{"formula": "ZrTiO4", "sg": "Cmmm", "case": "-2% biaxial strain in the (001) plane", "xc": "GW (G0W0@PBEsol)", "calculated bandgap energy [eV]": 3.58, "experiment": "unstrained ZrTiO4 (alloy, Pbcn): band gap = 3.65 eV (diffuse reflectance at room temperature)"}
{"formula": "Hf2Se3Te", "case": "2D sheet, under an in-plane biaxial strain of +2.4%", "xc": "LDA (VWN)", "remark": "doubtful: the gap is so narrow that the bands may be crossed or inverted", "calculated bandgap energy [eV]": 0.09}
{"formula": "Sc2InGaO6", "sg": "R3, #146", "case": "+3% [0001]/[11-20] shear strain", "xc": "optB86b-vdW", "calculated bandgap energy [eV]": 3.81}
{"formula": "ZrHf7Si8", "sg": "Cmmm, #65", "xc": "PBE", "calculated bandgap energy [eV]": 0.00}
{"formula": "NbSeI2", "case": "sheet", "xc": "PBE", "calculated bandgap energy [eV]": 0.66}
{"formula": "InGaAlN3", "sg": "P3m1, #156", "xc": "GW (G0W0@LDA)", "calculated bandgap energy [eV]": 1.81}
{"formula": "Janus SnSSe", "xc": "HSE06", "calculated bandgap energy [eV]": 1.36, "experiment": "SnSSe (alloy, P-3m1): band gap = 1.59 eV (nanostructure, diffuse reflectance)"}
{"formula": "beta-NaS", "sg": "P63/mmc, #194", "case": "at p = 4 GPa", "xc": "PBE", "calculated bandgap energy [eV]": 1.36}
{"formula": "Hf3NbO8", "sg": "P-4m2, #115", "xc": "PW91", "calculated bandgap energy [eV]": 0.00}
{"formula": "MgO", "sg": "Fm-3m, #225", "case": "uniaxially strained by +1.5% along [111]", "xc": "B3LYP", "calculated bandgap energy [eV]": 6.51, "experiment": "unstrained MgO (Fm-3m): band gap = 7.7 eV (direct, optical)"}
{"formula": "HfSTe", "case": "sheet, -1.2% biaxial strain in its plane", "xc": "r2SCAN", "remark": "doubtful: the gap is so narrow that the bands may be crossed or inverted", "calculated bandgap energy [eV]": 0.11}
{"formula": "MgSnO2", "sg": "P21/m, #11", "case": "uniaxially strained by -0.5% along [010]", "xc": "LAK", "calculated bandgap energy [eV]": 2.44}